Computed values

formula, symmetry, case, method, remark, result, measured
monoclinic HfO2, -, -, PBE, -, cell volume per atom 11.8 A^3/atom, volume 11.53 Å³/atom (diffraction)
Cd3CuO4, C2/m, -, MACE-MPA-0 (machine-learned potential), without LO-TO splitting, highest-frequency Γ mode without LO–TO splitting 440 cm⁻¹, -
orthorhombic ZnSnN2, Pna21, -, PBE, -, density 6.317 g cm⁻³; mean NN distance 2.074 Å; lattice constant a 5.910 Å; lattice parameter b 6.811 Å; cell length c 5.541 Å; mean distance between the tin site and the 4 closest atoms 2.092 Å, "ZnSnN2 (Pna21): a = 5.954 Å (film, synchrotron XRD, on the paper's own axes)"
B2NP, R3m, under biaxial strain of +1% in the (0001) plane, PBE, -, lattice constant a 2.943 Å; cell length c 14.44 Å; density 3.063 g cm⁻³; mean NN distance 1.701 Å; min. P–1NN distance 1.865 Å; d_max from P to its first coordination shell 1.962 Å, -